First-principles data

According to MACE-MPA-0 (machine-learned potential), monoclinic Cu2GaAlTe2Se2 [C2, no. 5] has a bulk modulus of 51 GPa. At the revM06 level, AgZnPO4 [I-4] (-1.6% biaxial strain in the (001) plane) shows a volume of 14.2 Å³/atom. As measured, unstrained AgZnPO4 (P21/c) has a volume of 14.08 Å³/atom (296 K, diffraction). At the r²SCAN level, NiAs-type AuSn (-1% uniaxial strain along [0001]) shows a volume of 22.9 Å³/atom. Measurements on unstrained AuSn (P63/mmc) find a volume of 22.35 Å³/atom (diffraction). According to r²SCAN, trigonal MgYAl4 [P-3m1, no. 164] has a density of states within about 0.4 eV of the Fermi level of 0.424 states/eV per atom. At the HSE03 level, orthorhombic Rh2Ni3 [Immm, no. 71] (-1.5% biaxial strain in the (100) plane) shows a volume of 12.3 Å³/atom. At the PBEsol level, K3AgC4N4 [R3c] shows a mean electron mass of 4.77 m_e. According to PBEsol, rhombohedral ordered BaS0.5Se0.5 [R-3m, no. 166] (-0.8% uniaxial strain along [0001]) has an energy relative to the unstrained cell of 0.323 meV/atom and a uniaxial stress, positive in tension of -0.352 GPa. At the PBEsol level, tetragonal CaNi4AsP2 [P4/mmm, no. 123] shows a phonon-limited resistivity at 300 K of 20.1 μΩ cm. At the HSE06 level, cubic PtSb2 (platinum diantimonide) [Fm-3m, no. 225] shows a density of states within about 0.2 eV of the Fermi level of 0.282 states/eV per atom and a mean Fermi velocity of 8.518 10⁵ m/s. According to PET-OMat-S (machine-learned potential), trigonal LuAl2Si2 [P-3m1, no. 164] has a lowest optical phonon at the zone centre (negative if imaginary) of 144.6 cm⁻¹. At the rVV10 level, monoclinic Ga2AlTe3 [C2/m, no. 12] (+2.4% uniaxial strain along [010]) (remark: without LO-TO splitting) shows a top optical phonon of 347 cm-1. At the r²SCAN level, tetragonal Au2Cu3 [I4/mmm, no. 139] (at 3 GPa) shows a density of states within about 0.2 eV of the Fermi level of 0.275 states/eV per atom. According to r²SCAN, cubic Ba2AlNbO6 (barium aluminum niobate) [Fm-3m, no. 225] (-2.4% uniaxial strain along [111]) has a static permittivity of 25.3. At the HSE06 level, trigonal TaWSe2Te2 [P3m1, no. 156] (+0.5% biaxial strain in the (0001) plane) shows a calculated band gap of 0.00 eV. According to HSE06, cubic Co3InC [Pm-3m, no. 221] (remark: doubtful: a missing or small moment may come from starting with too little spin, or none) has a volume of 10.7 Å³/atom. At the WC level, trigonal Ru2W3CN4 [P3m1, no. 156] shows a calculated band gap of 0.00 eV.